r2SCAN gives Ni<sub>4</sub>NaH<sub>8</sub> (C2/m, no. 12) a total magnetic moment per atom of 0.00 μB/atom.

HSE06 predicts that Sc<sub>2</sub>Se<sub>2</sub>S (C2/m, no. 12) has a calculated minimum direct band gap of 2.33 eV and a calculated band gap with SOC of 1.33 eV.

diffusion Monte Carlo on cohesion (with LDA's fixed nodes, against r²SCAN) gives CN (P6<sub>3</sub>/mmc, no. 194) a DMC correction to E<sub>coh</sub> of -0.05 eV atom⁻¹.

a photovoltaic cell's simulation (drift-diffusion, with HSE06's gap and AMSET on r²SCAN's bands) gives ErGaO3 (P63cm) a PCE under a 450 nm laser of 0.00 %.

r²SCAN+rVV10 gives rock-salt SrO (Fm-3m) a shear modulus of 61 GPa and a Young modulus of 152 GPa. In experiments on it, the shear modulus is 58.7 GPa and the Young's modulus is 143 GPa (cubic, 293 K, polycrystal average from single-crystal data).

r2SCAN gives MnIr5 (P2/m) an E<sub>form</sub> of -0.16 eV atom⁻¹.

r2SCAN predicts that V<sub>25</sub>O<sub>32</sub> (C2, no. 5) has an E<sub>form</sub> of -2.51 eV atom⁻¹.

r²SCAN+U gives trimanganese tellurate (Mn<sub>3</sub>TeO<sub>6</sub>) (R-3, no. 148) a volume of 12.2 Å^3/atom. Experimentally, Mn3TeO6 (R-3) has a volume of 12.11 Å³/atom (293 K, diffraction).

r2SCAN gives Mo<sub>3</sub>RbS<sub>3</sub> (P6<sub>3</sub>/m, no. 176) a total magnetic moment per atom of 0.00 μB/atom.

HSE06 predicts that half-Heusler TiPtGe (F-43m) has a calculated bandgap energy of 1.65 eV.

r2SCAN gives an AlSc<sub>3</sub>O<sub>6</sub>(21-34) slab (R-3, no. 148) a γ<sub>surf</sub> of 1.51 J/m².

G0W0 with spin-orbit coupling predicts that Zn<sub>2</sub>HgSeS<sub>2</sub> (Cmc2<sub>1</sub>, no. 36) has a calculated bandgap energy of 2.05 eV.

the RPA on the volume (on r²SCAN's orbitals) gives LiPbCl3 (R3c) a V<sub>RPA</sub> of 23.66 Å^3/atom.

r2SCAN predicts that VCu<sub>2</sub>RbS<sub>4</sub> (Ama2, no. 40) has a crystal density of 3.54 g/cm^3, an energy above the convex hull of competing phases of -19 meV/atom and a crystal binding energy relative to isolated atoms of 4.11 eV atom⁻¹.

r²SCAN+U predicts that Nb<sub>2</sub>Ti<sub>3</sub>Ni<sub>3</sub>Li<sub>4</sub>O<sub>16</sub> (Cm, no. 8) has a crystal density of 4.49 g/cm^3 and an energy above the convex hull of competing phases of 19 meV/atom.

r2SCAN gives Rb2AlH5 (P4/mmm) a volume of 17.4 Å^3/atom.

r2SCAN gives a CoFe<sub>3</sub>(103) slab (P4/mmm, no. 123) a vacuum work function of 4.50 eV.

HSE06 predicts that Li2SnN2 (P-3m1) has a calculated bandgap energy of 3.18 eV.

HSE06 gives CaRuO4 (P-1) a calculated bandgap energy of 2.23 eV.

r2SCAN gives a Sr<sub>3</sub>B<sub>2</sub>S<sub>6</sub>(001) slab (C2/c, no. 15) an IP of 4.97 eV.

r2SCAN predicts that Tl2LaBr5 (Pnma) has a bulk elastic modulus of 20 GPa.

r²SCAN+rVV10 predicts that PdAg<sub>2</sub>P<sub>2</sub>O<sub>7</sub> (C2/c, no. 15) has a total magnetic moment per atom of 0.00 μB/atom.

HSE06 gives SnPbCa<sub>2</sub>Te<sub>4</sub> (R-3m, no. 166) a total magnetic moment per atom of 0.00 μB/atom.

r²SCAN+rVV10 gives La<sub>2</sub>C<sub>2</sub>F (C2/c, no. 15) an E<sub>form</sub> of -1.46 eV atom⁻¹.

r2SCAN gives Pt<sub>2</sub>La<sub>2</sub>O<sub>7</sub> (Fd-3m, no. 227) a bulk elastic modulus of 192 GPa.

r2SCAN gives MgCaLiSiN<sub>3</sub> (C2/m, no. 12) a volume of 11.6 Å^3/atom.

r2SCAN predicts that Pr<sub>3</sub>Ge<sub>2</sub>Si<sub>2</sub> (Immm, no. 71) has a crystal density of 6.26 g/cm^3, an energy above the convex hull of competing phases of 5 meV/atom and a DOS at the Fermi level of 0.32 per eV per atom.

r2SCAN gives a Fe<sub>3</sub>MnTa<sub>2</sub>(11-20) slab (P6<sub>3</sub>/mmc, no. 194) a vacuum work function of 4.17 eV.

r²SCAN+U gives V<sub>3</sub>KO<sub>7</sub> (Pmmn, no. 59) a largest local moment of 0.67 μ_B, a μ_0M_s of 0.00 T and a magnetic energy difference ΔE = E<sub>other</sub> − E<sub>FM</sub> (lowest-energy other order) of -1.4 meV per magnetic atom.

r2SCAN gives NaGaO2 (Pna21) a shear modulus of 35 GPa and a Young modulus of 91 GPa.

r2SCAN predicts that Ta2GaC MAX phase (P63/mmc) has a crystal density of 13.00 g/cm^3, an energy above the convex hull of competing phases of -11 meV/atom, a crystal binding energy relative to isolated atoms of 7.17 eV atom⁻¹ and a DOS at the Fermi level of 0.38 per eV per atom. As measured, Ta2GaC (P63/mmc) has a density of 13.05 g/cm³ (theoretical density from lattice parameters).

r²SCAN+rVV10 gives the (21-30) facet of cesium magnesium triiodide (CsMgI<sub>3</sub>) (P6<sub>3</sub>/mmc, no. 194) (remark: perhaps lowered by a distortion) a γ<sub>surf</sub> of 0.19 J/m².